Relaxed structures from a DFT study of Mn on Al's site in Al2O3 (R-3c)

They can include metastable forms and reference structures, such as a clean host or a free molecule. Learned potentials proposed many of the starting structures, and made any amorphous part.

A periodic cell (Al31MnO48, charge +4), relaxed in HSE06 with forces of up to 0.16 eV/Å left:
80
Lattice="-4.7595 -8.2436 0 -9.5189 0 0 -4.7595 -2.7479 -8.6638" pbc="T T T"
Al -14.276 -8.245 -8.453
Al -9.565 -8.19 -8.456
Al -11.829 -4.107 -8.452
Al -7.156 -4.185 -8.446
O -13.329 -9.604 -7.61
O -15.928 -8.382 -7.609
O -11.186 -8.349 -7.591
O -8.809 -6.758 -7.592
O -13.571 -6.744 -7.612
O -10.963 -5.478 -7.591
O -6.207 -5.515 -7.588
O -8.779 -4.248 -7.588
O -11.158 -2.62 -7.588
O -8.675 -9.588 -7.465
O -13.481 -4.183 -7.463
O -6.402 -2.713 -7.461
Al -7.18 -6.899 -6.783
Al -11.9 -6.82 -6.785
Al -9.476 -2.767 -6.784
Mn -4.761 -2.751 -6.542
Al -16.515 -9.667 -6.275
Al -11.919 -9.472 -6.286
Al -14.391 -5.598 -6.28
Al -9.517 -5.497 -6.246
O -7.97 -8.266 -5.608
O -12.689 -5.451 -5.61
O -7.885 -2.776 -5.612
O -14.916 -9.76 -5.402
O -10.28 -9.742 -5.386
O -12.644 -8.049 -5.406
O -15.261 -6.935 -5.404
O -10.481 -6.858 -5.409
O -7.855 -5.652 -5.409
O -10.214 -3.982 -5.408
O -5.459 -4.038 -5.388
O -12.815 -2.713 -5.384
Al -9.517 -8.227 -4.558
Al -11.88 -4.131 -4.555
Al -7.149 -4.141 -4.552
Al -14.272 -8.247 -4.538
Al -11.858 -6.949 -4.019
Al -7.09 -6.808 -4.022
Al -9.608 -2.746 -4.013
Al -4.756 -2.749 -3.924
O -6.22 -8.252 -3.253
O -13.544 -6.973 -3.254
O -8.762 -6.998 -3.294
O -11.194 -5.401 -3.294
O -8.595 -4.093 -3.294
O -8.779 -1.275 -3.257
O -10.956 -8.283 -3.238
O -6.388 -5.355 -3.24
O -3.827 -4.142 -3.246
O -11.212 -2.858 -3.234
O -6.427 -2.862 -3.246
O -4.017 -1.247 -3.246
Al -9.517 -5.498 -2.455
Al -4.747 -5.5 -2.4
Al -7.143 -1.388 -2.401
Al -2.384 -1.363 -2.395
Al -9.495 -8.263 -1.917
Al -14.276 -8.244 -1.892
Al -11.924 -4.133 -1.913
Al -7.132 -4.097 -1.914
O -7.839 -8.359 -1.065
O -10.209 -6.764 -1.128
O -12.834 -5.52 -1.063
O -8.074 -5.465 -1.127
O -10.266 -4.265 -1.127
O -5.484 -4.23 -1.093
O -7.877 -2.613 -1.066
O -3.107 -2.638 -1.089
O -5.679 -1.376 -1.09
O -12.64 -8.331 -1.023
O -5.499 -6.781 -1.031
O -10.409 -1.372 -1.025
Al -11.815 -6.847 -0.311
Al -7.193 -6.816 -0.311
Al -9.536 -2.827 -0.31
Al -4.755 -2.747 -0.238

A periodic cell (Al31MnO48, charge +4), relaxed in DD-RSH-CAM with forces of up to 0.12 eV/Å left:
80
Lattice="-4.7595 -8.2436 0 -9.5189 0 0 -4.7595 -2.7479 -8.6638" pbc="T T T"
Al -7.175 -4.259 -8.49
Al -11.77 -4.101 -8.525
Al -14.31 -8.275 -8.432
Al -9.539 -8.253 -8.387
O -13.32 -9.63 -7.606
O -15.94 -8.356 -7.583
O -11.199 -8.405 -7.579
O -8.801 -6.765 -7.589
O -13.565 -6.735 -7.602
O -10.967 -5.477 -7.615
O -6.168 -5.52 -7.557
O -8.77 -4.257 -7.602
O -11.163 -2.623 -7.613
O -8.617 -9.621 -7.517
O -13.424 -4.104 -7.501
O -6.319 -2.791 -7.492
Al -11.891 -6.831 -6.808
Al -9.502 -2.778 -6.772
Al -7.178 -6.884 -6.733
Mn -4.697 -2.684 -6.527
Al -16.589 -9.577 -6.283
Al -9.495 -5.49 -6.265
Al -11.98 -9.506 -6.227
Al -14.331 -5.613 -6.209
O -10.43 -6.874 -5.458
O -12.638 -5.553 -5.487
O -8.005 -2.738 -5.476
O -14.981 -9.77 -5.44
O -10.264 -9.729 -5.406
O -12.656 -8.068 -5.399
O -7.835 -8.135 -5.406
O -7.834 -5.617 -5.423
O -10.229 -4.009 -5.432
O -5.439 -4.005 -5.409
O -12.806 -2.694 -5.387
O -15.165 -6.909 -5.322
Al -14.305 -8.349 -4.589
Al -9.466 -8.207 -4.562
Al -11.865 -4.134 -4.567
Al -7.164 -4.123 -4.568
Al -11.785 -6.851 -4.189
Al -7.118 -6.863 -4.066
Al -9.532 -2.77 -4.104
Al -4.772 -2.747 -3.927
O -10.972 -8.23 -3.29
O -13.49 -6.833 -3.269
O -11.173 -5.382 -3.292
O -8.594 -4.104 -3.267
O -11.178 -2.863 -3.263
O -8.808 -1.227 -3.259
O -6.174 -8.253 -3.207
O -8.774 -6.985 -3.248
O -6.399 -5.368 -3.239
O -3.84 -4.118 -3.227
O -6.436 -2.851 -3.242
O -4.033 -1.244 -3.245
Al -7.152 -1.335 -2.456
Al -9.528 -5.498 -2.441
Al -2.399 -1.393 -2.443
Al -4.815 -5.399 -2.321
Al -9.507 -8.237 -1.924
Al -11.923 -4.156 -1.943
Al -7.177 -4.077 -1.933
Al -14.364 -8.335 -1.83
O -7.828 -8.374 -1.063
O -12.66 -8.324 -1.126
O -10.241 -6.769 -1.093
O -12.864 -5.528 -1.084
O -8.108 -5.443 -1.111
O -10.294 -4.296 -1.116
O -5.53 -4.247 -1.061
O -3.115 -2.664 -1.104
O -7.898 -2.597 -1.066
O -5.673 -1.377 -1.124
O -5.523 -6.81 -1.026
O -10.421 -1.436 -0.982
Al -7.236 -6.781 -0.355
Al -11.884 -6.871 -0.277
Al -9.548 -2.906 -0.324
Al -4.764 -2.775 -0.248
